Computed values

Compound  Space group  Case  Method  Result  experimental value
Pt2FeV  P4/mmm, no. 123  -  r²SCAN  maximum atomic magnetic moment μ_max 3.12 μB; magnetization 0.20 T; modulus of the electron spin polarization P(EF) 57 %  -
Al2CuMgGeAs3S2  C222, no. 21  -  r²SCAN  magnetization M 0.0 μB per atom  -
FeAg6Al2  I4/mmm  -  r²SCAN  V/N 16 Å3/atom  -
GaSiAsSe  P-6m2, no. 187  -  HSE06+D3  theoretical smallest valence-to-conduction band separation at the same k-point 2.12 eV; theoretical energy gap including spin-orbit interaction 1.00 eV; density 4.63 g cm⁻³; energy relative to competing phases 34 meV per atom  -
Bi7Rb3O9Se3  P6_3, no. 173  -  r²SCAN  enthalpy of formation -1.2 eV per atom  -
Ti2Mo2N5  C2/m  (30-1) surface  r²SCAN  surface formation energy 1.3 J/m²  -
Mg2GeO4  Fd-3m, no. 227  -  r²SCAN  density 4.39 g cm⁻³; energy relative to competing phases -18 meV per atom; cohesive energy per atom 5.23 eV per atom  density 4.38 g/cm³ (spinel)
Li2Al2TiSi3O12  P21  -  r²SCAN  V/N 11 Å3/atom  -
SnHf2O6  P4_2/mnm, no. 136  -  HSE  theoretical smallest valence-to-conduction band separation at the same k-point 4.71 eV; theoretical energy gap including spin-orbit interaction 4.72 eV; density 8.49 g cm⁻³; energy relative to competing phases 42 meV per atom  -
Co2Pt7  P-31m  (0001) surface, slab: large  RPBE  RPBE-calculated hydrogen adsorption energy ΔE_H* -0.03 eV; RPBE adsorption energy of CO -0.97 eV; RPBE adsorption energy of H relative to that of CO 0.94 eV  -
Li2Ca2IF5  P4/nmm  -  HSE  theoretical smallest valence-to-conduction band separation at the same k-point 5.36 eV  -
CdAs2  I4122  (100) surface, against: TiO2  band alignment (HSE06, as a correction to r²SCAN+rVV10)  CBO with respect to rutile TiO2 (HSE06, lowest-energy surface) 0.34 eV; energy barrier for hole transfer from rutile-phase TiO2 calculated with HSE06 -2.80 eV; min(CBO, VBO) with respect to rutile TiO2 (HSE06) -2.80 eV  -
CdZr16MgC8Te6  P-6, no. 174  -  r²SCAN  density 6.97 g cm⁻³; cohesive energy per atom 6.18 eV per atom; D(EF) 0.289 per eV per atom  -
(130)-oriented Al9Cu2Y3 surface  Immm, no. 71  -  r²SCAN  surface formation energy 1.3 J/m²  -
(0001)-oriented WS2 surface  P6_3/mmc, no. 194  -  r²SCAN+rVV10  ionisation energy 5.5 eV  WS2 (R3m): ionisation energy 5.74 eV (film, 1 layer)
In4Sb3As  P-43m, no. 215  -  r²SCAN+rVV10  enthalpy of formation -0.2 eV per atom  -